Computed values

SevenNet-l3i5+D3(BJ) (machine-learned potential) run on YScIn₂N₄ (P4mm, no. 99) finished: mean atomic volume = 13 Å^3/atom
PET-MAD-S 1.6 (machine-learned potential) run on cadmium telluride (P4₂/mnm, no. 136) finished: mean atomic volume = 37 Å^3/atom; vs experimental value: CdTe (F-43m): volume 34.01 Å³/atom (diffraction)